DFT results

Within PBE+U, orthorhombic TlMnAgO$_{3}$ [Pnma] is found to have a formation energy of -1.12 eV/atom.

Within PBEsol, rhombohedral AlVSe$_{3}$ [R32] is found to have a theoretical band gap of 0.00 eV.

TiNiSi2 [P4/mmm] was studied in PBEsol, where its density of states within about 0.2 eV of the Fermi level equals 0.477 states/eV per atom and its mean Fermi velocity equals 4.077 10⁵ m/s.

trigonal ordered Cd$_{0.5}$Zn$_{0.5}$Te [P3m1] (+0.5% biaxial strain in the (0001) plane) was studied in PBE, where its mean electron effective mass equals 0.07 m_e.

MnRhNiSn [F-43m] (at 15 GPa) was studied in PBEsol, where its lattice constant a equals 5.963 Å, its density equals 10.50 g/cm³, its mean distance to the nearest neighbour equals 2.582 Å, its shortest distance from Sn to its first shell of neighbours equals 2.582 Å, its longest distance from Sn to its first shell of neighbours equals 2.582 Å and its change in volume equals -6.854 %.

Within GFN1-xTB (tight binding), a 2D form of Ti$_{3}$Se$_{5}$S (remark: doubtful: the gap is so narrow that the bands may be crossed or inverted) is found to have a theoretical smallest direct gap of 0.105 eV.

Within rev-vdW-DF2, trigonal ScGe$_{2}$SbTe$_{5}$ [P3m1] is found to have a formation energy of -0.41 eV/atom.

α-titanium [P6$_{3}$/mmc] (at 4 GPa) was studied in MACE-MPA-0 (machine-learned potential), where its volume equals 16.8 Å³/atom. In experiments on Ti (P63/mmc) at ambient pressure, the volume is 17.64 Å³/atom (diffraction).

rhombohedral Al$_{4}$In$_{4}$P$_{4}$Sb$_{3}$As [R3m] (+1% biaxial strain in the (0001) plane, other dimensions held) was studied in PBE, where its energy relative to the unstrained cell equals 2.291 meV/atom and its mean in-plane stress, positive in tension equals 1.312 GPa.

Cu2BiSb [P-6m2] (-3% biaxial strain in the (0001) plane) was studied in BLYP, where its density of states within about 0.2 eV of the Fermi level equals 0.451 states/eV per atom, its mean Fermi velocity equals 7.871 10⁵ m/s, its energy relative to the unstrained cell equals 12.41 meV/atom and its mean in-plane stress, positive in tension equals -2.876 GPa.

Within r2SCAN, orthorhombic TiWSi$_{2}$ [Pmc2$_{1}$] (-0.75% uniaxial strain along [010]) is found to have a longest distance from W to its first shell of neighbours of 2.596 Å and a mean transverse strain of 0.226 %.

Within PBE, hexagonal TaAsI [P$\bar{6}$m2] is found to have a theoretical band gap of 0.00 eV.

ScNbGa4 [F222] was studied in PBEsol, where its volume equals 16.9 Å³/atom.

orthorhombic CaNa$_{2}$Se$_{2}$ [Ibam] was studied in PET-OMat-S+D3(BJ) (machine-learned potential), where its formation energy equals -1.31 eV/atom.

trigonal SnSi$_{2}$CGe$_{2}$ [P3m1] (-2% biaxial strain in the (0001) plane) was studied in PET-MAD-S 1.6+D3(BJ) (machine-learned potential), where its volume equals 18.6 Å³/atom.

Within PBEsol, tetragonal CaRb$_{2}$H$_{4}$ [I4/mmm] (-1% biaxial strain in the (110) plane) (remark: without LO-TO splitting) is found to have a highest zone-center phonon frequency of 1189 cm-1.

A 2D form of InSbSTe$_{2}$ was studied in PBE, where its theoretical band gap equals 0.47 eV.

A sheet of ZrTi2SnS8 (+1% biaxial strain in its plane) was studied in MS2, where its ionization energy equals 6.54 eV.

Within PBE, monoclinic Ti$_{2}$WTa$_{4}$C$_{7}$ [Cm] is found to have a volume of 10.8 Å³/atom.

trigonal Ga$_{2}$In$_{2}$Se$_{3}$Te [P3m1] was studied in PET-OMat-S+D3(BJ) (machine-learned potential) (remark: without LO-TO splitting), where its highest zone-center phonon frequency equals 254 cm-1.

hexagonal Ga$_{3}$Ti$_{2}$Hf$_{3}$ [P6$_{3}$/mcm] (-1.6% biaxial strain in the (0001) plane) was studied in r2SCAN, where its density of states within about 0.4 eV of the Fermi level equals 0.597 states/eV per atom, its spin polarisation near the Fermi level equals -6.37 % and its largest spin moment on one atom equals 0.533 μB.

monoclinic AlGaY$_{2}$N$_{4}$ [P2/m] was studied in LDA, where its theoretical band gap equals 0.99 eV.

Within PBEsol, LaRu3SiSb [P-6m2] (+1.6% uniaxial strain along [1-100], other dimensions held) is found to have a mean distance to the nearest neighbour of 2.626 Å, a shortest distance from Si to its first shell of neighbours of 2.455 Å and a longest distance from Si to its first shell of neighbours of 2.470 Å.

BiCuSeO [P4/nmm] (at 4 GPa) was studied in PBE, where its volume equals 17.0 Å³/atom.